## In4PAs2Sb (space group P3m1), P3m1 order with 10% unlike pairs
DFT-r2SCAN results
ρ_calc: 5.376 g/cc
mean distance to the closest neighbouring atom: 2.643 Å
a-axis lattice constant: 4.352 Å
c: 28.69 Å

## ReSb4 (space group P-1)
DFT-PBEsol results
a-axis lattice constant: 6.340 Å
cell parameter along the b axis: 7.052 Å
c: 7.099 Å
ρ_calc: 8.589 g/cc
mean distance to the closest neighbouring atom: 2.647 Å
smallest first-neighbour distance of rhenium: 2.627 Å

## AlScLa2O6 (space group I4/m, #87)
MACE-MPA-0+D3(BJ) (machine-learned potential) results
mean atomic volume: 12.0 Å^3/atom

## Al6WTa (space group P4/mmm, #123)
DFT-PBE results
remark: without LO-TO splitting
top zone-centre optical mode: 344 cm-1

## AgTi2 (space group I4/mmm, #139)
DFT-r2SCAN results
lowest zone-centre optic mode frequency (negative when imaginary): 128.0 cm-1

## layered perovskite Nb2Sr2O7 (space group Cmc21, #36), -1.5% biaxial strain parallel to (100)
DFT-PBEsol results
strain-induced change in total energy: 3.621 meV atom⁻¹
mean in-plane normal stress in the tension-positive convention: -2.588 GPa

## NbTaN2 (space group P3m1, #156)
DFT-PBE results
E_f: -0.78 eV/atom

## PtGe (space group F-43m)
RPBE results
mean atomic volume: 22.8 Å^3/atom
measured: PtGe (Pnma): volume = 16.08 Å³/atom (diffraction)